{"compound": "TiMo11", "space_group": "Cmmm", "method": "vdW-DF3-opt1", "theoretical band gap [eV]": 0.0}
{"compound": "Bi₂InS₄I(0 1 0) surface", "space_group": "C2/m, no. 12", "system": "9.8-Å-thick slab", "method": "HISS+SOC", "theoretical band gap [eV]": 1.9}
{"compound": "InAlGaBP₄", "space_group": "Pm, no. 6", "method": "HSE06", "theoretical band gap [eV]": 1.2}
{"compound": "Li₄Zn₂SiGeS₈", "space_group": "C2, no. 5", "method": "r2SCAN", "theoretical band gap [eV]": 3.3}
{"compound": "RbScF2Cl2", "space_group": "P4/mmm", "method": "evGW@r²SCAN", "theoretical band gap [eV]": 10.3}
{"compound": "CrNi2", "space_group": "I4/mmm", "method": "HISS", "theoretical band gap [eV]": 0.0}
{"compound": "Ba₅AgZn₄(1 1 0) surface", "space_group": "P4/mmm, no. 123", "system": "8.5-Å-thick slab", "method": "HISS", "theoretical band gap [eV]": 0.0}
{"compound": "ZrNi₂Al₅(1 0 0) surface", "space_group": "I4/mmm, no. 139", "system": "10.0-Å-thick slab", "method": "HSE06", "theoretical band gap [eV]": 0.0}
{"compound": "Cu3In", "space_group": "P63/mmc", "system": "(0001) surface, 8.6 Å film", "method": "PBEsol", "theoretical band gap [eV]": 0.0}
{"compound": "high-temperature La₂WO₆(0 1 0) surface", "system": "8.8-Å-thick slab", "method": "HSE06", "theoretical band gap [eV]": 4.6}
{"compound": "InB₄N₅", "space_group": "Cm, no. 8", "method": "PBE0", "theoretical band gap [eV]": 4.2}
{"compound": "Pd6SiSb2", "space_group": "P-62m", "system": "(10-10) surface, 6.0 Å film", "method": "r2SCAN", "theoretical band gap [eV]": 0.0}
{"compound": "Pd4Au5", "system": "(001) film, about 12 Å thick ({100} on the underlying cubic axes), with Ag for the outermost Au", "method": "HSE06", "theoretical band gap [eV]": 0.0}
{"compound": "AgP₂BiSe₆", "space_group": "R3̄, no. 148", "system": "2D slab, layer count 2", "lab value": "bulk AgP2BiSe6 (R-3): band gap = 1.44 eV (single crystal, optical transmission)", "method": "HSE06@PBE", "theoretical band gap [eV]": 2.3}
{"compound": "Na₂AlF₅", "space_group": "C2/m, no. 12", "method": "AM05", "theoretical band gap [eV]": 6.6}
{"compound": "Sc₂AsTe(112̄0) surface", "space_group": "P6₃/mmc, no. 194", "system": "3.9-Å-thick slab", "method": "HSE12", "theoretical band gap [eV]": 0.0}
{"compound": "ZrNbNO₃(1 0 0) surface", "space_group": "P2₁, no. 4", "system": "10.0-Å-thick slab", "method": "WC", "theoretical band gap [eV]": 2.6}
{"compound": "TiNb₄C₄(0 0 1) surface", "space_group": "I4/m, no. 87", "system": "6.7-Å-thick slab", "method": "HSE12s", "theoretical band gap [eV]": 0.0}
{"compound": "Nb₅Ga₃(1 0 1) surface", "space_group": "I4/mcm, no. 140", "system": "4.5-Å-thick slab", "lab value": "bulk Nb5Ga3 (tetragonal, I4/mcm): band gap = 0 eV (a metal, no gap)", "method": "HSE06", "theoretical band gap [eV]": 0.0}
{"compound": "Lu₂Zr₂O₇(1 1 0) surface", "space_group": "C2/m, no. 12", "system": "16.3-Å-thick slab", "method": "HSE06", "theoretical band gap [eV]": 5.0}
{"compound": "TiSnS₄(1 1 0) surface", "space_group": "Imma, no. 74", "system": "7.5-Å-thick slab", "method": "PBEsol", "theoretical band gap [eV]": 0.6}
{"compound": "cotunnite PbCl2", "space_group": "Pnma", "system": "(100) surface, 7.7 Å film", "lab value": "bulk PbCl2 (orthorhombic, Pnma): band gap = 4.86 eV (5 K, from n=1 and n=2 excitons, assumed hydrogenic, exciton series)", "method": "HSE06", "theoretical band gap [eV]": 4.5}
{"compound": "Ge3C5", "space_group": "Cm", "method": "TASK", "theoretical band gap [eV]": 1.2}
{"compound": "BaCu₄As₂(101̄0) surface", "space_group": "R3̄m, no. 166", "system": "3.6-Å-thick slab", "method": "PBEsol", "theoretical band gap [eV]": 0.0}
{"compound": "tetragonal KBH₄(0 0 1) surface", "system": "6.5-Å-thick slab", "method": "MS2", "theoretical band gap [eV]": 6.4}
{"compound": "TiAlN", "space_group": "I-4m2", "system": "(100) surface, 8.3 Å film", "method": "PBEsol", "theoretical band gap [eV]": 0.0}
{"compound": "Cs₂HfCl₄Br₂", "space_group": "C2/m, no. 12", "method": "HSE06", "theoretical band gap [eV]": 5.0}
{"compound": "La₃Si₂C₂(1 0 0) surface", "space_group": "I4/mmm, no. 139", "system": "3.8-Å-thick slab", "method": "HSE06", "theoretical band gap [eV]": 0.0}
{"compound": "Zn₆S₅Se(1 0 0) surface", "space_group": "C2, no. 5", "system": "5.7-Å-thick slab", "method": "HSE06", "theoretical band gap [eV]": 3.3}
{"compound": "L12 TaIr3", "space_group": "Pm-3m", "method": "HSE06", "theoretical band gap [eV]": 0.0}
{"compound": "KHg₂AlS₄(0 1 0) surface", "space_group": "I222, no. 23", "system": "11.2-Å-thick slab", "method": "r2SCAN", "theoretical band gap [eV]": 2.3}
{"compound": "WNi3Zn2", "space_group": "P4/mmm", "system": "(110) surface, 11.3 Å film", "method": "AM05", "theoretical band gap [eV]": 0.0}